Computed values

- Hf2SnSiO8 (P-1), -0.5% biaxial strain in the (010) plane: GGA-PBE computed energy band gap 2.98 eV
- HfMo2N3 (C2/m), +1.6% biaxial strain in the (010) plane: GGA-PBEsol volume 10.6 Å^3/atom
- Ca2Cr2O5 (Pbam, orthorhombic), biaxially strained by +1% in the (001) plane: GGA-PBEsol (remark: not the ground state) computed energy band gap 0.00 eV
- GeSiC2 (P-4m2, tetragonal): GGA-PBE directional harmonic mean hole mass ⟨1/mh*⟩⁻¹ 0.408 m_0
- Rb2Ca2Cl5Br (Cmmm, orthorhombic), at the lattice parameters of Cs2Ca2Cl5Br: RPBE (remark: doubtful) directional harmonic mean hole mass ⟨1/mh*⟩⁻¹ 1.724 m_0
- tetragonal NaNbO3 (P4/mbm): MACE-MPA-0 (machine-learned potential) energy relative to the Cmcm phase 4.55 meV per atom
- CoNi4Si10 (Immm, orthorhombic), biaxially strained by +2.4% in the (001) plane: GFN1-xTB (tight binding) volume 14.9 Å^3/atom
- WMoSe4, sheet: rev-vdW-DF2 minimum optical phonon frequency ω_min at the Γ point (imaginary modes negative) 101.2 cm⁻¹
- CuAuBr2 (P3m1, trigonal): PBE+D3(BJ) E_f -0.15 eV/atom
- TiTa2NbC4 (R3m, rhombohedral), biaxially strained by +1% in the (0001) plane: PET-MAD-S 1.6 (machine-learned potential) total energy per atom referenced to zero strain 2.834 meV per atom, direction-averaged in-plane stress σip (positive for tension) 4.130 GPa
- SnMgO2 (P21/m, monoclinic), biaxially strained by -1% in the (001) plane: PBE+D3(BJ) volume 15.9 Å^3/atom
- SnO (Pmn21, orthorhombic): PBE+D3(BJ) (remark: doubtful) a-axis lattice constant 3.358 angstrom, b-axis length 5.724 angstrom, c 3.858 angstrom
- Li2AsCl (P-6m2, hexagonal), at 4 GPa: LDA (remark: doubtful) near-Fermi-level density of states (DOS, window half-width ≈ 0.2 eV) 0.091 states/eV per atom
- CsCl-type InRh (Pm-3m, cubic): r²SCAN near-Fermi-level density of states (DOS, window half-width ≈ 0.2 eV) 0.533 states/eV per atom, average electron speed at the Fermi level 4.214 10⁵ m/s
- double perovskite K2AgSbCl6: LDA computed direct gap Eg,dir 2.154 eV
- HfZrS4 (P-4m2, tetragonal): r²SCAN volume 20.5 Å^3/atom
- Fe5Co2PdNi2 (P4/mmm, tetragonal), at 4 GPa: GGA-PBE near-Fermi-level density of states (DOS, window half-width ≈ 0.2 eV) 1.128 states/eV per atom, DOS spin polarization near EF -73.58 %, maximum site-projected spin moment 2.854 Bohr magnetons
- Y2Sc5GaN8 (C222, orthorhombic): GGA-PBEsol (remark: doubtful: the gap is so narrow that the bands may be inverted) me* 0.19 m_0
- SrMg (Pm-3m, cubic): PBE+D3 volume 36.6 Å^3/atom
- IrCo2Ni (P21/m, monoclinic): PET-OMat-S (machine-learned potential) bulk elastic modulus 202 GPa
- Si4GeSn3 (Cm, monoclinic): PET-MAD-S 1.6 (machine-learned potential) bulk elastic modulus 62 GPa
- NiCu2 (Fm-3m, cubic), at the lattice parameters of NiPt2: MACE-MPA-0 (machine-learned potential) minimum optical phonon frequency ω_min at the Γ point (imaginary modes negative) 115.5 cm⁻¹
- AlSb (F-43m): PET-MAD-S 1.6 (machine-learned potential) bulk elastic modulus 51 GPa; vs measured: bulk modulus = 59.2 GPa (298 K, adiabatic)
- Bi4S3Te3, sheet, ε_biax = +2.4% in plane: GGA-PBEsol E_vac − E_CBM 5.33 eV
- TiVO4 (P21/c, monoclinic): PET-OMat-S (machine-learned potential) volume 10.5 Å^3/atom
- ZnGeS3 (R3m, rhombohedral): rev-vdW-DF2 near-Fermi-level density of states (DOS, window half-width ≈ 0.2 eV) 0.257 states/eV per atom
- GeSi3C3Sn (P3m1, trigonal), biaxially strained by +1.5% in the (10-10) plane: CHGNet 0.3.0 (machine-learned potential) volume 14.2 Å^3/atom
- β-AlNi, biaxially strained by +4.5% in the (111) plane: GGA-PBE minimum optical phonon frequency ω_min at the Γ point (imaginary modes negative) 219.6 cm⁻¹
- MgZnO2 (Cm, monoclinic), biaxially strained by +2% in the (010) plane: GGA-PBEsol computed direct gap Eg,dir 1.579 eV; vs measured: MgZnO2 (alloy, P63mc): band gap = 4.5 eV (film)
- ZrTa4C5 (R-3m, rhombohedral), biaxially strained by -1.5% in the (0001) plane: GGA-PBEsol volume 11.0 Å^3/atom
- WMoS4 (P-6m2, hexagonal), +1.5% axial strain in the [0001] direction: LDA volume 17.2 Å^3/atom
- AsSbSe2Te (R3m, rhombohedral): PBE+D3(BJ) (remark: doubtful: the gap is so narrow that the bands may be inverted) me* 0.19 m_0